Computed values

crystal  space group  case  theory  remark  top zone-centre optical mode [cm⁻¹]  experimental value
TaW₂  I4/mmm  -  DFT (LDA)  without LO-TO splitting  212  -
β-Sn  -  +0.8% biaxial strain in the (001) plane  PET-OMAD-S (machine-learned potential)  without LO-TO splitting  124  unstrained Sn (β-Sn, I41/amd): highest zone-centre phonon 132.5 cm⁻¹ (Γ5 mode, neutron scattering)
Ni₃S₂  R32  -  PET-OMAD-S (machine-learned potential)  without LO-TO splitting  362  highest zone-centre phonon 351 cm⁻¹ (Raman)
RuCuAl₂  P4/mmm  -  PET-OMat-S (machine-learned potential)  without LO-TO splitting  413  -